First-principles data

FeB-type titanium monosilicide, at 2 GPa; PBE; a-axis lattice constant: 6.494 Å; lattice parameter b: 3.634 Å; cell parameter along the c axis: 4.986 Å; mass density: 4.287 g cm⁻³; average nearest-neighbor distance: 2.477 Å; shortest bond length from Si to its first coordination sphere: 2.396 Å; vs lab value: TiSi (Pnma): a = 6.55, b = 3.64, c = 4.99 Å (published cell of synthetic TiSi, on the paper's own axes); TiSi (Pnma) at ambient pressure: density 4.21 g/cm³ (X-ray)
KLaSiS₄ in P2₁/m, +2.4% (001) biaxial strain; PET-OMat-S (machine-learned potential); strain energy: 5.150 meV per atom; direction-averaged in-plane stress σip (positive for tension): 1.236 GPa
CaAsO₃ in Fm-3m; SevenNet-l3i5 (machine-learned potential); wavenumber of the lowest-lying optical phonon at the Brillouin zone centre (negative if imaginary): -222.3 cm^-1
Hf₃Co₂Si₃ in Cmcm, -1% (001) biaxial strain; PBE; a-axis lattice constant: 3.794 Å; lattice parameter b: 9.868 Å; cell parameter along the c axis: 12.88 Å; mass density: 10.16 g cm⁻³; average nearest-neighbor distance: 2.443 Å; shortest bond length from Si to its first coordination sphere: 2.253 Å
CoNiF₄ in Cmmm; PBEsol+U; theoretical energy gap: 3.15 eV
ordered Nb₀.₂₅Ta₀.₇₅P in Pm, under uniaxial strain of +2.4% in the [100] direction; LDA; electronic density of states near the Fermi level (within about 0.2 eV): 0.444 states/eV per atom
K2MoCl3Br3 in R3m; PET-OMat-S (machine-learned potential); wavenumber of the lowest-lying optical phonon at the Brillouin zone centre (negative if imaginary): -33.49 cm^-1
ordered AlP₀.₂As₀.₈ in R3m; SevenNet-0+D3(BJ) (machine-learned potential); Debye temperature derived from elastic moduli: 372.4 K
alpha-Zr in P63/mmc; revTPSS; average volume per atom: 22.9 A^3/atom; vs lab value: volume 23.28 Å³/atom (diffraction)
gallium telluride, isolated sheet; r2SCAN; wavenumber of the lowest-lying optical phonon at the Brillouin zone centre (negative if imaginary): 46.72 cm^-1
TiVO4 in P-421m, +1.5% biaxial strain in the (001) plane; PBE; average volume per atom: 10.5 A^3/atom
vacancy-ordered double perovskite rubidium hexachlorotellurate; PBE; average volume per atom: 32.8 A^3/atom; vs lab value: volume 29.66 Å³/atom (diffraction)
Hf₂WVO₈ in C2/m, -3% (001) biaxial strain, out-of-plane dimension fixed; PBE; electronic density of states near the Fermi level (within about 0.4 eV): 0.438 states/eV per atom; spin polarisation near the Fermi level: 63.02 %; maximum local spin moment: 1.962 μ_B; strain energy: 33.19 meV per atom; direction-averaged in-plane stress σip (positive for tension): -14.78 GPa
HfNbO4 in P-4m2, +1.2% uniaxial strain along [001]; PET-OMAD-S (machine-learned potential); average volume per atom: 10.6 A^3/atom
α-quartz germanium dioxide in P3₁21, under uniaxial strain of +1.5% in the [11-20] direction; HSE06; theoretical lowest direct band-gap energy E_dir: 5.127 eV; vs lab value: unstrained GeO2 (hexagonal, quartz type, P3121): band gap 6.6 eV
alpha-gallium, +2% axial strain along [010] at fixed cross-section; LDA; theoretical energy gap: 0.00 eV; vs lab value: unstrained Ga (Cmce): band gap 0 eV (a metal, no gap)
ordered BaHf₀.₂₅Zr₀.₂₅Ti₀.₅O₃ in Amm2, -2% (100) biaxial strain; PBE (remark: doubtful); hole effective mass (harmonic mean over directions): 1.299 m0
AsTe in Fm-3m, +1% (001) biaxial strain, out-of-plane dimension fixed; PBEsol; electronic density of states near the Fermi level (within about 0.2 eV): 0.536 states/eV per atom; ⟨vF⟩: 14.87 10⁵ m/s; strain energy: 2.643 meV per atom; direction-averaged in-plane stress σip (positive for tension): 1.733 GPa
columbite titanium dioxide; PBE0; theoretical energy gap: 4.96 eV; vs lab value: TiO2 (Pbcn): band gap 3.18 eV (powder, nanostructure, valence-loss EELS and UV-VIS diffuse reflectance)
ZrTiGe2S8 in Immm; PBEsol; electronic density of states near the Fermi level (within about 0.4 eV): 0.238 states/eV per atom
copper(II) selenide in P4/nmm; LDA; electronic density of states near the Fermi level (within about 0.2 eV): 0.671 states/eV per atom; ⟨vF⟩: 4.585 10⁵ m/s
NaCr₂F₇ in C2/c; r2SCAN; magnetic moment per atom: 0.00 Bohr magnetons per atom
Re₂MoO₉ in P4/mmm, -1.2% (001) biaxial strain; PBE; direction-averaged in-plane stress σip (positive for tension): -8.231 GPa
ordered InGa₀.₅Al₀.₅S₃ in P-6m2; LDA; theoretical energy gap: 0.38 eV